Task: estimate the HSE06 result for Hg4TeSe3 (Pmn21).
Answer: computed energy band gap 0.00 eV

Measurements on PbCsBrCl2 (alloy, Pnma) find a band gap of 2.88 eV.
Q: What does HSE06 give for PbCsBrCl₂ (P4/mbm)?
A: The computed energy band gap is 2.61 eV.

Task: estimate the HSE06 result for TlNBr (P2₁/c).
Answer: computed energy band gap 3.74 eV

Q: What does HSE06 give for Ru2Sb2O7 (Fd-3m)?
A: The computed energy band gap is 0.62 eV.

Task: estimate the HSE06 result for SnInCa₂N (P4/mmm).
Answer: computed energy band gap 0.00 eV

Task: estimate the HSE06 result for BiSc₆Sb₃As₂ (C2/m).
Answer: computed energy band gap 0.00 eV

Q: What does r²SCAN give for TiRh₂Na₂O₆ (C2/m)?
A: The computed energy band gap is 1.66 eV.

Q: What does HSE06 give for SnCrSe₂ (R-3m)?
A: The computed energy band gap is 0.00 eV.

Q: What does r²SCAN give for RbCuAlP₂O₈ (P2₁/c)?
A: The computed energy band gap is 1.81 eV.

Q: What does r2SCAN+rVV10 give for La₃PbI₃ (I4₁32)?
A: The computed energy band gap is 0.00 eV.

Task: estimate the HSE06 result for ZnTb₂BaO₅ (Pnma) (remark: 4f levels left out).
Answer: computed energy band gap 4.63 eV

Q: What does HSE06 give for Rb5(HF2)F4·2H2O (Pccn)?
A: The computed energy band gap is 7.53 eV.

Task: estimate the HSE06 result for Cs3SrZn2F9 (P-3m1).
Answer: computed energy band gap 7.29 eV

Q: What does HSE06 give for Fe₂Ge₃O₈ (C2/m)?
A: The computed energy band gap is 2.42 eV.

Task: estimate the HSE06 result for LiFeBr3 (Ama2).
Answer: computed energy band gap 3.81 eV

Task: estimate the HSE06 result for ZnKSb (P6₃/mmc).
Answer: computed energy band gap 1.42 eV